DFT results

Within r2SCAN+D3(BJ), orthorhombic SNF3 (space group #62) (pressurized to 6 GPa) is found to have a volume per atom of 11 A^3/atom.
Within GGA-PBEsol, LuCo3CuC (space group P6/mmm) (-0.8% uniaxial strain along [0001]) is found to have a volume per atom of 11 A^3/atom.
monoclinic La2C2As4ClF (space group #6) was studied in GGA-PBEsol, where its volume per atom equals 23 A^3/atom.
trigonal magnesium cadmium zinc sulfide MgCd3Zn2S6 (space group #156) (-1% (11-20) biaxial strain) was studied in GGA-PBEsol, where its volume per atom equals 22 A^3/atom.
Within PET-MAD-S 1.6 (machine-learned potential), monoclinic magnesium tin cadmium sulfide Mg2SnCdS4 (space group #12) is found to have a volume per atom of 20 A^3/atom.
LaInHgSe3 (space group Cmcm) was studied in PET-OMat-S (machine-learned potential), where its volume per atom equals 31 A^3/atom.
When unstrained SnO (P4/nmm) is measured, the volume is 18.13 Å³/atom (296 K, diffraction). Within CHGNet 0.3.0+D3(BJ) (machine-learned potential), orthorhombic tin oxide SnO (space group #31) (-0.5% (100) biaxial strain) is found to have a volume per atom of 19 A^3/atom.
C7H3F2As (space group P21/m) (at 4 GPa) was studied in rVV10 (remark: doubtful: the cell isn't fully relaxed), where its volume per atom equals 11 A^3/atom.
tetragonal intermetallic MnCo2Ga3 (space group #123) (pressurized to 4 GPa) was studied in GGA-PBEsol, where its volume per atom equals 12 A^3/atom.
trigonal intermetallic NbWIr6 (space group #164) was studied in GGA-PBEsol, where its volume per atom equals 14 A^3/atom.
Within HSE06+D3, triclinic CdClI (space group #2) (Cm-type order, 58% pairs of dissimilar atoms) is found to have a volume per atom of 33 A^3/atom.
Within MACE-MPA-0 (machine-learned potential), cubic rubidium nickel hydride Rb3NiH6 (space group #225) is found to have a volume per atom of 17 A^3/atom.